{"formula": "Pb₂NBr", "case": "2D form", "xc": "HSE06 hybrid DFT", "calculated minimum direct band gap [eV]": 1.606}
{"formula": "trigonal ordered Cd₀.₅Zn₀.₅S", "sg": "P3m1", "xc": "HSE06 hybrid DFT", "calculated minimum direct band gap [eV]": 2.305}
{"formula": "AlGaB4N6", "sg": "Pm", "case": "-3% biaxial strain in the (001) plane, other dimensions held", "xc": "HSE06@PBE", "calculated minimum direct band gap [eV]": 3.886}
{"formula": "cubic LiBr", "sg": "Fm-3m", "case": "in the unit cell of LiCl", "experiment": "unstrained LiBr (rock salt, Fm-3m): band gap 7.6 eV (mostly low-temperature values)", "xc": "GW (G0W0@PBE)", "calculated minimum direct band gap [eV]": 8.298}
{"formula": "monoclinic ordered Ge₀.₂Si₀.₈", "sg": "Cm", "case": "(100) biaxial strain, ε = -0.5%", "xc": "PBE0@PBE", "calculated minimum direct band gap [eV]": 2.130}
{"formula": "ordered W₀.₅Mo₀.₅Se₂", "case": "2D form", "xc": "HSEsol", "calculated minimum direct band gap [eV]": 2.128}
{"formula": "orthorhombic Sb₂Se₃", "sg": "Pnma", "case": "(100) biaxial strain, ε = -2%", "experiment": "unstrained Sb2Se3 (orthorhombic, Pnma): smallest direct gap 1.17 eV (298 K)", "xc": "PBE+D3(BJ)", "remark": "doubtful: the k-points may have missed a band edge, or a crossing of bands", "calculated minimum direct band gap [eV]": 0.939}
{"formula": "In2GaAlN4", "sg": "I-4", "xc": "HSE06@PBE", "calculated minimum direct band gap [eV]": 2.035}
{"formula": "B2O3", "sg": "R-3c", "case": "+2% biaxial strain in the (0001) plane", "xc": "PBE0@PBE", "calculated minimum direct band gap [eV]": 7.419}
{"formula": "rhombohedral Zn₂SnGeO₆", "sg": "R3", "xc": "DFT (PBE)", "calculated minimum direct band gap [eV]": 1.761}
{"formula": "Ge4S7Se", "sg": "R3m", "xc": "TASK", "calculated minimum direct band gap [eV]": 0.804}
{"formula": "trigonal BaMg₂P₂", "sg": "P-3m1", "case": "ε_biax = +2.25% in the (0001) plane, all other strains zero", "xc": "WC", "calculated minimum direct band gap [eV]": 1.768}
{"formula": "rhombohedral LiGaF₄", "sg": "R-3m", "xc": "PBE0@PBE", "calculated minimum direct band gap [eV]": 7.576}
{"formula": "hexagonal YCl₃", "sg": "P6₃/m", "case": "-2.4% [0001] uniaxial strain", "xc": "rSCAN", "calculated minimum direct band gap [eV]": 4.380}
{"formula": "cubic BN", "case": "-1.5% [111] uniaxial strain", "experiment": "BN (hexagonal layered, P63/mmc): smallest direct gap 6.36 eV (film, 300 K, photocurrent excitation spectroscopy)", "xc": "HSE06 hybrid DFT", "calculated minimum direct band gap [eV]": 10.41}
{"formula": "orthorhombic MgCuP", "sg": "Pnma", "case": "sheared by +5.4% between the [001] and [010] axes", "xc": "mBJ", "calculated minimum direct band gap [eV]": 1.214}